Formula  Symmetry  observed  Theory  Remark  Result
cubic double perovskite Sr$_2$CrReO$_6$  -  Sr2CrReO6 (Fm-3m): saturation moment per atom = 0.129 μB (film, magnetometry)  SCAN  doubtful  total magnetic moment per atom 0.1 μB per atom
MnInAl  Fmmm  -  PBE  -  DOS within ~0.4 eV of E$_F$ 0.593 states/eV per atom; near-E$_F$ spin polarization -21.75 %; largest atomic spin magnetic moment 2.196 μ_B